Ti4AuC2As (P-6m2) by HSE -> average DOS within approximately ±0.2 eV of the Fermi level 0.535 states/eV per atom
UPb2TeO8 (P21/c), (001) surface, 7.9 Å film by MACE-MPA-0 (machine-learned potential) -> γ_surf 0.48 J m⁻²
Sr2Au2Bi, (110) film, thickness: approx. 14 Å, indexing: ordered cell, substitution: Ba for outermost Sr by GGA-PBEsol -> computed E_gap 0.00 eV
EuCoGe3 (I4mm), (100) surface, 4.2 Å film by GGA-PBEsol -> ⟨d_NN⟩ 2.484 Å, z_max − z_min of the slab's atomic positions 2.648 Å, shortest nearest-neighbor distance 2.325 Å
InSnI3 (Cmcm, no. 63), Br_I center (site 2 of 2), 1 out of 18 by GGA-PBEsol -> substitution energy -0.25 eV
YPtSi2 (P2_1/m, no. 11), Pt_Si^0 center (3-fold site), 32-atom simulation cell, with respect to the elemental phases by r²SCAN+SOC -> E_form -0.92 eV
Mg8SiSn3, (111) film, ~12 Å thick, outermost Mg replaced by Zn by GGA-PBEsol -> work function φ 4.56 eV
Y2SiS (I41/amd), Cl substituting for S, 25% Cl by LDA -> average DOS within approximately ±0.4 eV of the Fermi level 0.219 states/eV per atom
wurtzite ZnSe (P63mc), Pt substituting for Zn, 1 in 18 by RS-DDH -> computed HOMO-LUMO energy gap ΔE_HL 1.151 eV, total magnetization of the cell 2 μB, largest single-site spin moment (m_max) 0.911 μB
TiPdGe (P-62m, no. 189), Sb_Pd center, 1 out of 9 by PET-OMat-S (machine-learned potential) -> substitution energy 2.28 eV
LaGe2NbO8 (I-4, no. 82), V_Nb^0 center, 60-atom simulation cell, with respect to the elemental phases by PET-OMat-S (machine-learned potential) -> E_form 12.32 eV
CaCu2As2 (P4/nmm, no. 129) by GGA-PBEsol -> average DOS within approximately ±0.2 eV of the Fermi level 0.268 states/eV per atom, isotropic shear modulus μ (Hill approximation) 35.01 GPa, Young's modulus (Voigt–Reuss–Hill average) 93.11 GPa, C11 123.3 GPa, C12 74.92 GPa, C13 69.48 GPa
LaNbO4 (Cmc2_1, no. 36) by LDA -> computed smallest valence-to-conduction band gap at the same k-point 3.291 eV; vs measured: LaNbO4 (C2/c): optical gap = 4.35 eV (from a fit that allows for excitons, at an unstated temperature, by diffuse reflectance, on a powder)
GdRuSi (100) surface (P4/nmm, no. 129), film thickness 8.3 Å by MACE-MPA-0 (machine-learned potential) -> γ_surf 1.60 J m⁻²
RuRh2Pt (110) surface (P4mm, no. 99), film thickness 3.8 Å by r²SCAN -> ⟨d_NN⟩ 2.528 Å, z_max − z_min of the slab's atomic positions 1.917 Å, shortest nearest-neighbor distance 2.406 Å
Ca4Ag3Bi8 (P-4m2, no. 115), V_Ag^0 center (site 3 of 3), calculated in a cell of 30 atoms by r²SCAN -> average DOS within approximately ±0.4 eV of the Fermi level 0.535 states/eV per atom
Fe2Si (P-62m, no. 189) by r²SCAN -> net spin moment 1.43 μB per atom
LaYBiTe (R3m, no. 160), Br_Te center, 1 out of 7 by rMS-RPBEl -> average DOS within approximately ±0.4 eV of the Fermi level 0.491 states/eV per atom
FePd3Cu (001) surface (Cmcm, no. 63), film thickness 5.8 Å by GAM -> work function φ 4.49 eV
Ba2LaPd4Sn3 (C222, no. 21) by r²SCAN -> cell parameter a 6.806 Å, unit cell dimension b 6.823 Å, c 11.13 Å
AgAlO2 (110) surface (I-42d, no. 122), film thickness 8.7 Å by LDA -> conduction band minimum below the vacuum level 5.14 eV
SbGaTe3 (P2_1/m, no. 11), sheet, 2L by r²SCAN+D3(BJ) -> cleavage energy 0.28 J m⁻²
Y2Pt3PdGa4 (C222), Zn substituting for Ga (site 2 of 3), 1 in 12 by r²SCAN+rVV10 -> substitution energy 0.43 eV
NiSiP2 (P3m1, no. 156) by r²SCAN -> average DOS within approximately ±0.2 eV of the Fermi level 0.351 states/eV per atom, mean Fermi velocity ⟨v_F⟩ 5.767 10⁵ m/s
MgCd2SSe2 (001) surface (Immm, no. 71), film thickness 11.7 Å by HSEsol -> conduction band minimum below the vacuum level 4.97 eV
famatinite Cu3SbS4 (I-42m), Ge substituting for S, 1 in 16 by r²SCAN -> cell parameter a 5.380 Å, c 10.80 Å, mean distance between the dopant and its 4 nearest neighbours 2.479 Å, per-atom volume change ΔV/V_0 0.875 %
Ti2NbMo3 (010) surface (Amm2, no. 38), film thickness 6.5 Å by r²SCAN+SOC -> average DOS within approximately ±0.2 eV of the Fermi level 1.263 states/eV per atom
Sr3Hg2SnGe (C2/c, no. 15) by LDA (remark: doubtful: it includes the strain energy of another functional's geometry) -> formation energy referenced to the Immm phases of Sr3Hg2Sn2 and Sr3Hg2Ge2 8.123 meV atom⁻¹
Sn3GeS4Se4 (Pm), sheet, 2 layers by HSE06+D3 -> computed E_gap 1.27 eV
Ag2In2S3Te (C2, no. 5) by SevenNet-0 (machine-learned potential) -> E_form -0.39 eV per atom
AcLaTl2Se4 (P2/m) by HSE -> atomic volume 33.6 Å³ per atom
V7Rh (Im-3m), Ru substituting for Rh, 1 in 4 by TM -> average DOS within approximately ±0.4 eV of the Fermi level 1.266 states/eV per atom